{"compound": "Ge3SnO8", "space_group": "C2/m", "method": "HSE06", "computed direct band gap [eV]": 3.149}
{"compound": "CdNi2O4", "space_group": "Fd-3m, No. 227", "system": "-0.75% biaxial strain parallel to (110)", "method": "PBEsol", "volume per atom [Å^3/atom]": 11}
{"compound": "tungsten(IV) selenide", "system": "2D sheet, ε_biax = -0.5% in plane", "method": "GFN1-xTB (tight binding)", "orientationally averaged effective hole mass (harmonic average) [m0]": 0.818, "strain-induced change in total energy [meV atom⁻¹]": 0.609, "mean in-plane stress (σ_xx + σ_yy)/2 (negative in compression) [N/m]": -0.632}
{"compound": "Cd2Zn6S5Se3", "space_group": "P3m1, No. 156", "method": "MACE-MPA-0 (machine-learned potential)", "remark": "without LO-TO splitting", "highest phonon wavenumber at q = 0 (without LO–TO splitting) [cm-1]": 308}
{"compound": "TiRuO3", "space_group": "R3c, No. 161", "method": "rSCAN", "computed bandgap [eV]": 0.6}
{"compound": "MgCoBO4", "space_group": "Ccc2, No. 37", "method": "PBE+U", "volume per atom [Å^3/atom]": 12}
{"compound": "BaPbTi2O6", "space_group": "Cm", "method": "PBE", "formation energy from the elements [eV atom⁻¹]": -2.7}
{"compound": "gamma-CuI", "space_group": "F-43m", "system": "+2% biaxial strain in the (111) plane, other dimensions held", "method": "RPBE+U", "computed bandgap [eV]": 1.7, "experiment": "unstrained CuI (F-43m): band gap 3.12 eV"}
{"compound": "AgO", "space_group": "P21/c", "system": "-0.8% biaxial strain in the (001) plane", "method": "PBE", "lowest zone-center optical phonon frequency (negative if imaginary) [cm-1]": 54.62}
{"compound": "ordered HfSe1.5S0.5", "system": "2D sheet, uniaxial strain ε_xx = -1.6%, x ∥ shortest lattice vector", "method": "PBE", "conduction-band effective mass [m0]": 0.33}
{"compound": "lead zirconate titanate 50/50", "space_group": "Pmm2, No. 25", "method": "PBEsol", "remark": "without LO-TO splitting", "highest phonon wavenumber at q = 0 (without LO–TO splitting) [cm-1]": 714}
{"compound": "LaTiNO2", "space_group": "Pmma, No. 51", "system": "under an applied pressure of 10 GPa", "method": "r2SCAN", "volume per atom [Å^3/atom]": 12}
{"compound": "ordered Hf0.75Zr0.25N", "space_group": "C2/m, No. 12", "system": "uniaxial [001] strain of -1%", "method": "PET-OMat-S (machine-learned potential)", "strain-induced change in total energy [meV atom⁻¹]": 1.143, "uniaxial stress σ (positive in tension) [GPa]": -3.086}
{"compound": "Co3NiSi8", "space_group": "C2/m, No. 12", "system": "uniaxial [001] strain of -1.2%", "method": "PBE", "first-shell Ni bond distance (max.) [Å]": 2.352, "avg. transverse strain ε_T [%]": 0.392}
{"compound": "Ba3SrTa2O9", "space_group": "P-3m1, No. 164", "system": "-1.6% biaxial strain parallel to (11-20)", "method": "PET-MAD-S 1.6 (machine-learned potential)", "volume per atom [Å^3/atom]": 15, "experiment": "unstrained Ba3SrTa2O9 (P63/mmc): volume 16.34 Å³/atom (diffraction)"}
{"compound": "CaCdPb", "space_group": "P-62m, No. 189", "method": "MACE-MPA-0 (machine-learned potential)", "formation energy from the elements [eV atom⁻¹]": -0.4}